Computed values

formula & space group & case & functional & remark & result & experiment \\
\hline
triclinic GeH$_2$K$_3$NO$_3$ & P$\bar{1}$ & - & r²SCAN & no self-trapped carrier was found & electron self-trapping energy 0.00 eV & - \\
triclinic Bi$_6$CaO$_{20}$V$_4$(010) surface & P$\bar{1}$ & - & r²SCAN+U & - & adsorption energy of NH3 on a metal or metalloid ion -1.00 eV & - \\
ZnSc2O4 & Fd-3m & - & LDA & - & mean surface energy of the equilibrium shape 1.46 J/m²; share of the equilibrium shape on its main form of face 45 %; flatness of the equilibrium shape 1; elongation of the equilibrium shape 1; sphericity of the equilibrium shape 0.943; formation energy of a 5 nm particle -3.109 eV per atom & - \\
Hf4TaN4 & I4/m & dilute Ca solute & r²SCAN & - & heat of solution of Ca 0.62 eV; heat of solution of Ca at saturation 0.94 eV; change of volume by one atom of Ca 3.4 Å³ & - \\
FeBi2 & I4/mcm & (100) surface & RPBE & - & adsorption energy of H by RPBE 0.302 eV & - \\
triclinic Cu$_2$C$_5$NH$_{12}$Br$_3$ & P$\bar{1}$ & - & r²SCAN+rVV10 & - & net magnetic moment 0.0 μB/atom & - \\
cubic Cd$_3$IrLa$_3$ & Fd$\bar{3}$m & - & r²SCAN & - & density 7.91 g/cm³; energy above competing phases -11 meV/atom; cohesive energy 3.71 eV/atom; states at Fermi level 0.67 per eV per atom & - \\
InSbSi2Te6 & R3 & - & HSE06 & - & calculated least direct gap 1.46 eV; calculated band gap with spin-orbit coupling 0.90 eV & - \\
UHf4N5 & R-3m & - & r²SCAN & - & density 13.94 g/cm³; energy above competing phases 14 meV/atom; cohesive energy 7.34 eV/atom; states at Fermi level 0.35 per eV per atom & - \\
YScSe3 & Pnma & - & G0W0 with spin-orbit coupling & - & calculated band gap 2.5 eV & - \\
monoclinic BiIrO$_4$ & C2/c & - & r²SCAN & - & net magnetic moment 0.0 μB/atom & - \\
ScZrN2 & P4/mmm & (110) surface & RPA, on RPBE's structures & - & adsorption energy of CO in the RPA -0.36 eV & - \\
CaAcIn & P63/mmc & (11-24) surface & PBEsol & - & surface energy 0.9 J/m2 & - \\
alpha-lanthanum metal & - & - & r²SCAN+rVV10 & - & volume 36 Å³/atom & volume 37.42 Å³/atom (diffraction) \\
cubic Ca$_3$OZn & Pm$\bar{3}$m & - & r²SCAN+rVV10 & - & shear modulus 33 GPa; Young's modulus 81 GPa & - \\
CInSc$_2$ MAX phase & - & - & PBEsol & - & net magnetic moment 0.0 μB/atom & - \\
cubic O$_7$Tm$_2$V$_2$ & Fd$\bar{3}$m & - & r²SCAN & 4f moments left out & largest atomic moment 0.83 μB; magnetisation 0.19 T; size of the spin polarisation at Fermi level 100 %; lead of parallel spins over the best other order 10 meV per magnetic atom & - \\
rhombohedral GdLaO$_2$ & R$\bar{3}$m & - & HSE06 & the magnetic order is undecided & net magnetic moment 0.0 μB/atom & - \\
monoclinic Cd$_3$Cu$_{10}$S$_{20}$Sn$_5$Zn$_2$(10$\bar{1}$) surface & C2 & - & r²SCAN & - & ionization energy 5.4 eV & - \\
HfWTc$_2$ & Fm$\bar{3}$m & - & r²SCAN & - & mean energy of a set of vacancies 2.71 eV & - \\
orthorhombic Nb$_2$PdSn & Immm & - & r²SCAN & - & net magnetic moment 0.0 μB/atom & - \\
monoclinic CdO$_6$Pb$_2$Ru & C2/m & - & r²SCAN & - & density 8.91 g/cm³; energy above competing phases 49 meV/atom; cohesive energy 4.17 eV/atom; states at Fermi level 0.20 per eV per atom & - \\
tetragonal Ge$_7$Hf$_{24}$O$_{64}$Si & P$\bar{4}$2m & - & r²SCAN & - & net magnetic moment 0.0 μB/atom & - \\
orthorhombic BiCu$_5$Y$_{12}$ & Immm & - & r²SCAN & - & shear modulus 23 GPa; Young's modulus 60 GPa & - \\